Simulation summary

r2SCAN meta-GGA gives Sr2IrVO6 (space group I4/m) a calculated band gap of 0.44 eV. DFT-LDA gives In3GaSb4 (space group Cm) a calculated band gap of 0.00 eV. GGA-PBE predicts that MgCdS2 (space group P3m1) (on the lattice of MgCdSe2) has a calculated band gap of 1.50 eV. GGA-PBEsol predicts that ordered W$_{0.25}$Mo$_{0.75}$N (space group P$\bar{3}$m1) (under biaxial strain of -2% in the (0001) plane) has a calculated band gap of 0.00 eV. PBE0 gives Al$_4$TeSe$_2$S (space group P3m1) (under biaxial strain of +1.5% in the (0001) plane, other dimensions fixed) a calculated band gap of 2.30 eV. LDA+U predicts that H$_2$Sb$_2$ZrO$_6$ (space group P$\bar{3}$m1) has a calculated band gap of 2.97 eV. PBE0 predicts that In$_2$Al$_2$AsPSb$_2$ (space group Pmm2) (-1.5% uniaxial deformation along [100]) has a calculated band gap of 1.32 eV. GW (G0W0 from LDA) predicts that Pb2MgS2Se (space group P-3m1) (+2% biaxial strain in the (0001) plane) has a calculated band gap of 1.15 eV. GGA-PBE predicts that Ag$_2$CuIn (space group Pmm2) has a calculated band gap of 0.00 eV. GGA-PBEsol gives Ga3AlAs4 (space group Amm2) (+6.75% shear strain between [100] and [010]) a calculated band gap of 0.43 eV. Experiment gives Ga0.75Al0.25As (alloy, F-43m) a band gap of 1.81 eV (film, 300 K, direct, reflectivity). GW (G0W0 from PBE) predicts that ordered GeS$_{0.5}$Se$_{0.5}$ (space group Pmn2$_1$) has a calculated band gap of 1.10 eV. Experimentally, GeS0.5Se0.5 (alloy, Pnma) has a band gap of 1.28 eV (optical absorption). GW (G0W0 from PBEsol) predicts that ordered Zr$_{0.5}$Ti$_{0.5}$O$_2$ (space group I$\bar{4}$m2) (-1.5% uniaxial deformation along [001]) has a calculated band gap of 3.75 eV. When unstrained Zr0.5Ti0.5O2 (alloy, Pbcn) is measured, the band gap is 3.65 eV (diffuse reflectance at room temperature). HSE06@PBE predicts that tricalcium tungstate (Ca$_3$WO$_6$) (space group R$\bar{3}$) (under biaxial strain of -1% in the (0001) plane) has a calculated band gap of 5.26 eV. Experimentally, unstrained Ca3WO6 (P21/c) has a band gap of 3.6 eV (powder, diffuse reflectance). PBEsol0 gives Ag2CdGeSe4 (space group C2) a calculated band gap of 1.67 eV. PBE0 predicts that Sn2CSi5 (space group Cmm2) (at 1 GPa) (remark: doubtful: the k-points may have missed a band edge, or a crossing of bands) has a calculated band gap of 0.42 eV. GGA-PBEsol predicts that BaNi$_2$AsSb (space group I4mm) (+4.5% strain along [001], no Poisson relaxation) has a calculated band gap of 0.00 eV. GGA-PBE predicts that ReMn$_5$Pt$_2$ (space group P4/mmm) (under biaxial strain of +3% in the (001) plane) has a calculated band gap of 0.00 eV. optB88-vdW predicts that WSiC$_2$ (space group P6$_3$mc) has a calculated band gap of 0.00 eV. GGA-PBE gives Ti$_5$S$_8$ (space group C2/m) (under biaxial strain of +1.2% in the (001) plane) a calculated band gap of 0.00 eV. GGA-PBEsol predicts that CLLC (Cs$_2$LiLaCl$_6$) (space group P4/mmm) has a calculated band gap of 3.42 eV. PBE0@PBE predicts that BaPb$_2$As$_2$O$_8$ (space group P1) (under biaxial strain of -1% in the (010) plane) has a calculated band gap of 5.44 eV. GGA-PBE gives LaCo$_2$Si (space group R$\bar{3}$m) a calculated band gap of 0.00 eV. GGA-PBE gives Ni2CdZnO4 (space group Cm) (remark: not the ground state) a calculated band gap of 0.00 eV. GGA-PBE predicts that Au2BiAsO8 (space group C2) (+3% uniaxial strain along [100], other dimensions held) has a calculated band gap of 1.05 eV. HSE06@PBE predicts that Bi$_2$STe$_2$ (space group R3m) has a calculated band gap of 0.96 eV. As measured, Bi2STe2 (R-3m) has a band gap of 0.22 eV (polycrystal, from the Seebeck coefficient against temperature). PBE+D3(BJ) gives In$_8$Te$_4$Se$_3$S (space group P3m1) a calculated band gap of 0.00 eV. HSE06@PBE predicts that α-MoO3 (space group Pnma) (+2% uniaxial strain along [100], other dimensions held) has a calculated band gap of 3.33 eV. Measurements on unstrained MoO3 (Pnma) find a band gap of 2.9 eV. GGA-PBEsol predicts that a sheet of WPt2Te6 has a calculated band gap of 0.00 eV. HSE06@PBE gives ordered AlSe$_{0.5}$S$_{0.5}$ (space group P$\bar{6}$m2) a calculated band gap of 1.91 eV. AM05 predicts that Al$_2$ScInN$_4$ (space group P2/m) has a calculated band gap of 1.80 eV. r2SCAN+D3(BJ) predicts that ordered GaTe$_{0.25}$Se$_{0.75}$ (space group P$\bar{3}$m1) (+4.5% shear deformation between [11$\bar{2}$0] and [0001]) has a calculated band gap of 1.07 eV. r2SCAN meta-GGA gives ordered In$_{0.5}$Ga$_{0.5}$N (space group P3m1) (under biaxial strain of +1.5% in the (10$\bar{1}$0) plane, other dimensions fixed) a calculated band gap of 0.36 eV. As measured, In0.5Ga0.5N (alloy, wurtzite, P63mc) has a band gap of 1.75 eV (film, 295 K, optical absorption).